Computed values

Formula & Symmetry & System & Method & Remark & Volume [Å³/atom] & lab value \\
\hline
MoF3 & R-3c & - & r2SCAN & not the ground state & 14 & volume = 14.10 Å³/atom (diffraction) \\
Ga$_{3}$Mg$_{6}$Si$_{2}$Ge & C2 & - & PET-OMat-S (machine-learned potential) & - & 20 & - \\
HfTaGa & P4/nmm & - & TM & - & 18 & - \\
MoV & Pm$\bar{3}$m & - & PBEsol & - & 14 & - \\
half-Heusler TiPtGe & F-43m & - & mBEEF & - & 17 & - \\
La$_{3}$P$_{2}$ & C2/m & - & PBEsol & - & 31 & - \\
BeRb$_{2}$O$_{2}$ & Ibam & - & r2SCAN & - & 17 & - \\
Sn$_{2}$MoS$_{6}$ & R$\bar{3}$ & - & vdW-DF-cx & - & 21 & - \\
PtSnS$_{2}$Te$_{2}$ & P2/m & uniaxially strained by -1.2% along [100] & HSE06+D3(BJ) & - & 24 & - \\
V$_{5}$Ge & Cmmm & under 15 GPa & r²SCAN+D3(BJ)-ATM & - & 12 & - \\
CaZn3O4 & R3m & - & r2SCAN & - & 13 & - \\
In$_{4}$ZnAs$_{4}$S & R3m & - & LDA & - & 26 & - \\